First-principles data

Hg4STe3 (P3m1) / r2SCAN meta-GGA / lowest optical phonon at the zone centre (negative if imaginary) 14.15 cm⁻¹
MgZrIn6 (P4/mmm) / HSE06 hybrid DFT / calculated band gap 0.00 eV
Nb₂InC (R-3m), on the lattice of Zr2InC / HSE06 hybrid DFT / calculated band gap 0.00 eV; vs measured: unstrained Nb2InC (P63/mmc): band gap 0 eV (a metal, no gap)
AlN (F-43m), -1% uniaxial strain along [110] / HSEsol / calculated smallest direct gap 5.649 eV / energy relative to the unstrained cell 1.104 meV/atom / uniaxial stress, positive in tension -3.466 GPa; vs measured: AlN (F-43m): smallest direct gap 5.93 eV (film, spectroscopic ellipsometry)
SiGe5N8 (Cc) / r2SCAN meta-GGA / mean distance from Si to its 4 nearest neighbours 1.741 Å / mean distance from Ge to its 4 nearest neighbours 1.838 Å
ScPt₂Al₃ (P6/mmm) / DFT (PBEsol) (remark: without LO-TO splitting) / top optical phonon 522 cm-1
FrTl2NbS4 (I-42m), -1.6% uniaxial strain along [110] / r2SCAN meta-GGA / lattice constant a 7.780 Å / lattice constant c 8.621 Å / density 5.432 g/cm³ / mean distance to the nearest neighbour 2.656 Å / shortest distance from Tl to its first shell of neighbours 3.123 Å / longest distance from Tl to its first shell of neighbours 3.160 Å
CaZnGa2Al (I-4m2), +3% biaxial strain in the (001) plane, other dimensions held / DFT-LDA / density of states within about 0.2 eV of the Fermi level 0.253 states/eV per atom
MgAuCuGa (F-43m) / r2SCAN meta-GGA / energy of formation -0.25 eV/atom
Ag₂HgSnSe₂S₂ (C2) / DFT-LDA (remark: doubtful: it includes the strain energy of another functional's geometry) / energy of formation -0.22 eV/atom
Ni₅Sn (Cmmm) / r2SCAN meta-GGA / density of states within about 0.4 eV of the Fermi level 0.939 states/eV per atom / spin polarisation near the Fermi level -53.27 % / largest spin moment on one atom 0.545 μB
SnPbInI₇ (Cm) / DFT (PBEsol) (remark: without LO-TO splitting) / top optical phonon 174 cm-1
SiC (Pnnm) / r2SCAN meta-GGA / lowest optical phonon at the zone centre (negative if imaginary) 205.6 cm⁻¹ / mean lattice thermal conductivity at 300 K 300.1 W/(m K) / mean lattice thermal conductivity at 300 K with a single isotope of each element 332.4 W/(m K); vs measured: SiC (4H, P63mc): thermal conductivity 4.9 W/(cm K) (298 K, high purity)
InHgBi₂As₂ (Pm) / HSE12 / volume 27.4 Å³/atom
Ga6P3As2Sb (P-4m2) / PET-MAD-S 1.6 (machine-learned potential) / energy of formation -0.41 eV/atom
LaYIr₂B₂N₂ (P4mm) / rev-vdW-DF2 (remark: doubtful: it includes the strain energy of another functional's geometry) / energy of formation -1.20 eV/atom